First-principles data

DFT-HSE06 predicts that Ag4SiGeS6 (space group Cm) has a calculated min. direct gap of 2.264 eV.
DFT-r2SCAN gives Na2AgBi3ZrS8 (space group C2/m) a calculated min. direct gap of 1.881 eV.
GLLB-SC gives Ca4TeSF4 (space group Cmmm) a calculated min. direct gap of 4.853 eV.
DFT-HSE06 gives PbGa2Se2Te2 (space group Cccm) a calculated min. direct gap of 1.983 eV and a directional harmonic mean hole mass ⟨1/m_h*⟩⁻¹ of 0.472 m0.
DFT-r2SCAN predicts that CuBi2S3F (space group P21/m) (remark: doubtful: the gap is so narrow that the bands may be crossed or inverted) has a calculated min. direct gap of 0.285 eV.
HSEsol gives LaScO2Se (space group Cmcm) (+1.2% [100] uniaxial strain) a calculated min. direct gap of 3.094 eV.
r²SCAN+rVV10 gives Bi2Se3 (space group C2/m) (at 1 GPa) a calculated min. direct gap of 0.600 eV. When Bi2Se3 (trigonal layered, R-3m) at ambient pressure is measured, the band gap is 0.2 eV (optical measurement).
HSE06+D3 gives hexachlorobenzene (C6Cl6) (+0.5% (100) biaxial strain) a calculated min. direct gap of 4.642 eV, an energy difference ΔE with respect to the unstrained lattice of -0.021 meV/atom and a ⟨σ_∥⟩ (tension positive) of 0.063 GPa.
HSE12 gives ZrSn2PtSe8 (space group P2/m) (at 4 GPa) a calculated min. direct gap of 1.097 eV.
DFT-r2SCAN gives Zn2SSe (space group Cm) (+1% uniaxial strain along [100], other dimensions held) a calculated min. direct gap of 2.154 eV.
DFT (LDA) gives C5H12Cl2N4OZn (space group P-1) (at 3 GPa) a calculated min. direct gap of 4.105 eV.
LMBJ gives BaAlBO3F2 (space group P63/m) (at 8 GPa) a calculated min. direct gap of 9.086 eV. Experimentally, BaAlBO3F2 (P-62c) at ambient pressure has an optical gap of 7.52 eV (UV absorption edge).
DFT-PBEsol gives CaB2Se4 (space group I4/m) (on the lattice of CaB2S4) a calculated min. direct gap of 1.741 eV.
AM05 predicts that NaInO2 (space group R-3m) has a calculated min. direct gap of 2.197 eV. In experiments on NaInO2 (R-3m), the band gap is 3.9 eV (rhombohedral delafossite, powder, diffuse reflectance spectroscopy).
DFT-HSE06 predicts that Mg6STe5 (space group P3m1) has a calculated min. direct gap of 2.792 eV and a median energy of optical transitions of 6.054 eV.
DFT-PBEsol predicts that a sheet of ScTeCl has a calculated min. direct gap of 1.408 eV.